At the DFT-PBEsol level, Ba2 S6 Ti1 V1 in P-3m1, no. 164 (uniaxial [11-20] strain of +1.5%) shows a unit-cell parameter a of 6.658 angstrom, a unit-cell parameter c of 5.565 angstrom, a theoretical density of 4.354 g/cm3, an avg. NN distance r_NN of 2.559 angstrom, a min. Ba–1NN distance of 3.320 angstrom and a largest Ba–ligand distance in the first coordination shell of 3.441 angstrom.

According to RPBE, Au2 Cu1 Pd3 Sn6 in P-3m1, no. 164 has an electronic density of states near the Fermi level (within about 0.4 eV) of 0.399 states/eV per atom.

At the DFT-PBEsol level, Al3 N7 Sc2 Y2 in R-3m, no. 166 (shear strain of +5.4% between the [1-100] and [0001] directions) shows a calculated minimum vertical band gap of 1.024 eV.

According to PET-OMat-S (machine-learned potential), rock-salt BaS in Fm-3m, no. 225 has a bulk modulus B of 42 GPa. Measurements on BaS (Fm-3m) find a bulk modulus of 55.1 GPa (high-pressure X-ray diffraction).

At the DFT-PBE level, Ba1 O6 Sr1 Zr2 in Amm2, no. 38 ((010) plane strained biaxially by +3%) shows a largest O–ligand distance in the first coordination shell of 2.195 angstrom and a strain along the (010) plane normal of -1.923 %.

According to PET-OMat-S (machine-learned potential), HfWO5 in I4mm has a volume of 19.8 Å3/atom.

According to PBE0@PBE, O5 Sn2 Zn1 in Cmcm, no. 63 has a calculated minimum vertical band gap of 3.423 eV.

At the DFT-PBE level, Cd1 O6 Sn2 Zn1 in Cm, no. 8 (uniaxial [001] strain of -0.75%) shows a unit-cell parameter a of 11.68 angstrom, a cell length b of 3.277 angstrom, a unit-cell parameter c of 7.771 angstrom, a theoretical density of 6.027 g/cm3, an avg. NN distance r_NN of 2.053 angstrom and a min. Cd–1NN distance of 2.127 angstrom.

According to PBE+D3(BJ), HfPtSe3Te in P3m1 (+2% biaxial strain in the (0001) plane) has a unit-cell parameter a of 3.867 angstrom, a unit-cell parameter c of 11.20 angstrom, a theoretical density of 8.449 g/cm3, an avg. NN distance r_NN of 2.647 angstrom, a min. Te–1NN distance of 2.636 angstrom and a largest Te–ligand distance in the first coordination shell of 2.636 angstrom.

At the PET-OMAD-S+D3(BJ) (machine-learned potential) level, Al2 Se3 in P61, no. 169 shows a volume of 22.9 Å3/atom. Experimentally, Al2 Se3 (Cc) has a volume of 24.63 Å³/atom (diffraction).

According to MACE-MPA-0 (machine-learned potential), Au2 Ba1 O4 Sn1 in P-3m1, no. 164 has a Hill shear modulus of 16.79 GPa, an aggregate Young's modulus Y (VRH) of 45.57 GPa, a c11 of 62.67 GPa, a c12 of 29.66 GPa, a c13 of 49.19 GPa and a c33 of 160.7 GPa.

At the DFT-PBE level, Ba1 O6 Sr1 Ti2 in Amm2, no. 38 (uniaxial [100] strain of +1%) shows a calculated band gap E_g of 1.96 eV. When Ba0.5Sr0.5TiO3 (alloy, Pm-3m) is measured, the optical gap is 3.05 eV (film, spin-coated at 5500 rpm on Si(100), annealed 850 C, reflectance Tauc plot).

At the PBE+rVV10L level, AgCuO2 in C2/m (-2% biaxial strain in the (001) plane) shows a calculated band gap E_g of 0.00 eV.

According to DFT-PBE, B1 InN has a volume of 13.3 Å3/atom. When InN (P63mc) is measured, the volume is 15.39 Å³/atom (diffraction).

According to DFT (LDA), Nb1 O4 Y1 in P-4m2, no. 115 has a calculated band gap E_g of 1.69 eV. Measurements on Nb1 O4 Y1 (C2/c) find a band gap of 4.1 eV (powder, absorption edge and luminescence excitation).

According to DFT-HSE06, O6 Pb2 Sn1 Ti1 in Fm-3m, no. 225 has a calculated minimum vertical band gap of 4.228 eV.

At the DFT-PBEsol level, Ca1 O6 Pb1 Ti2 in Pmm2, no. 25 shows a calculated minimum vertical band gap of 2.700 eV.

At the r2SCAN+rVV10 level, S1 Sn2 Te3 in P3m1, no. 156 shows an electronic density of states near the Fermi level (within about 0.2 eV) of 0.480 states/eV per atom.

According to HSE06@PBE, Sn4Se5S3 in Cm (-1% biaxial strain in the (010) plane) has a calculated minimum vertical band gap of 1.147 eV.

According to PBE+D3(BJ), WMoSe4 in Pmma (-0.5% biaxial strain in the (001) plane) (remark: without LO-TO splitting) has a top zone-centre optical mode of 340 1/cm.

At the DFT-PBEsol level, Ba2 O6 Ta1 Ti1 in P4/mmm, no. 123 shows a theoretical density of 7.581 g/cm3, an avg. NN distance r_NN of 2.165 angstrom, a unit-cell parameter a of 4.032 angstrom, a unit-cell parameter c of 8.078 angstrom and an average of the 12 shortest interatomic distances from the Ba site of 2.854 angstrom.

According to DFT-PBEsol, a sheet of H2ZnO2 (+1% biaxial strain in its plane) has a lowest ω_opt(Γ) (< 0 if imaginary) of 226.2 1/cm.

At the MACE-MPA-0 (machine-learned potential) level, O4 Si1 Sn1 in C2, no. 5 shows a volume of 18.8 Å3/atom.

According to MACE-MPA-0 (machine-learned potential), Li6CdO4 in P42/nmc (remark: without LO-TO splitting) has a top zone-centre optical mode of 613 1/cm.

According to DFT-PBEsol, clinosafflorite (CoAs2) (shear strain of +4.5% between the [010] and [001] directions) (remark: doubtful: the gap is so narrow that the bands may be crossed or inverted) has a calculated minimum vertical band gap of 0.237 eV. Experiment gives unstrained CoAs2 (P21/c) a band gap of 0.35 eV (thermal gap, approximate).

At the DFT (LDA) level, alpha-NiS in P63/mmc (+2% uniaxial strain along [1-100]) (remark: doubtful) shows an average electron speed at the Fermi level of 3.550 10⁵ m/s.

At the DFT-PBEsol level, Hf1 Si2 Ta1 in Pmm2, no. 25 (constrained to the TiTaSi2 lattice) shows a calculated band gap E_g of 0.00 eV.

At the DFT-PBEsol level, Ba2ZrNbO6 in P4/mmm (-1.6% biaxial strain in the (100) plane) shows a volume of 13.7 Å3/atom.

At the revPBE level, face-centered cubic Pt (under an applied pressure of 6 GPa) shows an electronic density of states near the Fermi level (within about 0.2 eV) of 1.762 states/eV per atom and an average electron speed at the Fermi level of 4.365 10⁵ m/s.

At the PBE0@PBE level, Li2TaNbO6 in R-3 shows a calculated minimum vertical band gap of 5.586 eV.

At the MACE-MPA-0 (machine-learned potential) level, Al1 In2 Sb3 in P3m1, no. 156 shows a volume of 33.9 Å3/atom.

According to revPBE+D3(BJ), Na3SbS3 in R3c has a volume of 21.6 Å3/atom.